Simulation summary

| Formula | Symmetry | System | Functional | Result | measured |
|---|---|---|---|---|---|
| Sc3SeS2 | P6_3/mmc, hexagonal | - | r²SCAN | net magnetization 0.00 Bohr magnetons per atom | - |
| Te2Se | P6_3mc, hexagonal | - | r²SCAN | shear modulus μ 11 GPa; Young's modulus E 28 GPa | - |
| SmNi2Sb2 | P4/nmm | - | r²SCAN | volume per atom 19.5 A^3/atom | - |
| aluminum selenide (Al2Se3) | Cc, monoclinic | - | HSE06 | calculated energy band gap 2.90 eV | band gap 3.1 eV (α, monoclinic) |
| Ba2ZnTeO6 | R-3m | - | HSEsol | calculated energy band gap 4.18 eV | band gap 3.52 eV (12-layer polytype, powder, UV-visible absorption) |
| HfBeBi | Cmcm, orthorhombic | (010) slab | r2SCAN+rVV10 | workfunction 4.23 eV | - |
| Ag2HgSiSe2S2 | Pmn2_1, orthorhombic | - | r2SCAN+rVV10 | ρ_calc 5.87 g/cc; formation energy ΔE_cp relative to the most competing phases 47 meV atom⁻¹; cohesive energy per atom 3.28 eV atom⁻¹ | - |
| strontium indate (SrIn2O4) | Pnma, orthorhombic | (100) slab | r²SCAN | surface energy 1.21 J/m2 | - |
| ScHfSi2 | Amm2 | - | r2SCAN, intrinsic part, bands filled at 300 K | r2SCAN spin Hall conductivity with spin polarization parallel to the spin current 349 ħ/e S/cm; spin-Hall conductivity (SHC) at the r²SCAN level -260 ħ/e S/cm | - |
| Zr5Sn3N | P6_3/mcm, hexagonal | (10-10) slab | r²SCAN | surface energy 1.47 J/m2 | - |
| Sc6FeSb2 | P-62m, hexagonal | - | r²SCAN | largest local moment 2.38 μB; spontaneous magnetization 0.05 T; unsigned degree of spin polarisation at E_F 56 %; energy change from FM to the most stable non-FM ordering 6 meV per magnetic atom | - |
| La2Ge2Se | R-3m, rhombohedral | (01-15) slab | r2SCAN+D4 | surface energy 0.67 J/m2 | - |
| Y2AlS | Cmcm, orthorhombic | - | r²SCAN | net magnetization 0.00 Bohr magnetons per atom | - |
| Ho2Pt2Cd3 | Cmmm | (101) surface | r²SCAN | workfunction 3.81 eV | - |
| CaHgO2 | R-3m, rhombohedral | - | Boltzmann equation in the hybrid HSE06 | proportion of lattice thermal conductivity due to interband phonon tunnelling at room temperature (Boltzmann transport, HSE06) 1.23 %; ratio of maximum to minimum directional lattice thermal conductivity at room temperature from the Boltzmann transport equation with HSE06 1.58; κ_L along the lowest-κ direction at room temperature (HSE06, BTE) 11.67 W/(m·K); average phonon linewidth-to-frequency ratio at room temperature from the Boltzmann transport equation with HSE06 2.09 %; Tr(κ_ph)/3 at room temperature at the HSE06 level 13.94 W/(m·K) | - |
| Y2In4S9 | P-3c1, trigonal | temperature: 300, mass of: Y, mass: 121.8 | Boltzmann equation in PET-MAD, on a structure that the potential relaxed and DFT didn't, with Y's mass set to 121.8 | relative coherence contribution to the lattice thermal conductivity at room temperature (BTE, machine-learned potential, mass of one element modified) 11.87 %; four-phonon scattering fraction for heat-carrying phonons at room temperature (BTE, MLIP, one element's mass changed) 10.1 %; mean free path Λ_50 at which the normalized cumulative κ_lat reaches 0.5 (BTE with an ML potential, one element's mass modified, T = 300 K) 40.8 nm; a-axis phonon thermal conductivity κ_ph at room temperature (Boltzmann transport, machine-learned force field, one element's mass artificially changed) 2.55 W/(m·K); κ_L along b at room temperature (BTE, MLIP, one element's mass modified) 2.55 W/(m·K); κ_lat,c (300 K, BTE, ML potential, mass substitution on one element) 3.29 W/(m·K) | - |